Ta2Se (P4/nmm) / vdW-DF3-opt2 / volume 19 Å³ per atom [lab value: volume 18.67 Å³/atom (diffraction)]
monoclinic BiWSbO6 (C2, No. 5) / r2SCAN meta-GGA / volume 14 Å³ per atom
orthorhombic HfPS (Immm, No. 71) / HSE06 hybrid DFT / volume 18 Å³ per atom
tetragonal PdIn4 (P4/nbm, No. 125) / optB86b-vdW / volume 24 Å³ per atom
orthorhombic Zr3BN (Cmcm, No. 63) / r2SCAN meta-GGA / volume 15 Å³ per atom
orthorhombic Ca2NiPd2 (Immm, No. 71) / r2SCAN meta-GGA / volume 20 Å³ per atom
Er2CuCd (P4/mmm) / r2SCAN meta-GGA / volume 22 Å³ per atom
orthorhombic Hf3GaN (Cmcm, No. 63) / r2SCAN meta-GGA / volume 16 Å³ per atom
ZnIn2GeP4 (I-42m) / r²SCAN+rVV10 / volume 23 Å³ per atom
rhombohedral Sc2N (R-3m, No. 166) / r2SCAN meta-GGA / volume 16 Å³ per atom
tetragonal Ti2PtGa (P4/mmm, No. 123) / r2SCAN meta-GGA / volume 16 Å³ per atom
cubic Ta6Cu8Be15 (Fm-3m, No. 225) / r2SCAN meta-GGA / volume 11 Å³ per atom
rhombohedral YCr(BO3)2 (R-3, No. 148) / r2SCAN meta-GGA / volume 10 Å³ per atom
rhombohedral AgAs3 (R-3m, No. 166) / r²SCAN+rVV10 / volume 19 Å³ per atom
rhombohedral ZrTa3C4 (R-3m, No. 166) / r2SCAN meta-GGA / volume 12 Å³ per atom
tetragonal BaHfN2 (P4/nmm, No. 129) / r²SCAN+rVV10 / volume 18 Å³ per atom
rhombohedral TiS2 (R-3m, No. 166) / rev-vdW-DF2 / volume 21 Å³ per atom [lab value: TiS2 (C2/m): volume 39.12 Å³/atom (diffraction)]
orthorhombic TaPtSi (Pnma, No. 62) / r2SCAN meta-GGA / volume 15 Å³ per atom
CuNb2Te4 (P21/m) / r²SCAN+rVV10 / volume 24 Å³ per atom
tetragonal Y2InGa2 (P4/mbm, No. 127) / r2SCAN meta-GGA / volume 23 Å³ per atom
Ni2Ru (Immm) / r2SCAN meta-GGA / volume 12 Å³ per atom
tetragonal Mg3UN4 (I4/mmm, No. 139) / r2SCAN meta-GGA / volume 11 Å³ per atom
cubic Nb3Cr3N (Fd-3m, No. 227) / DFT (PBEsol) / volume 13 Å³ per atom
Ni8Si (I4/mmm) / r2SCAN meta-GGA / volume 10 Å³ per atom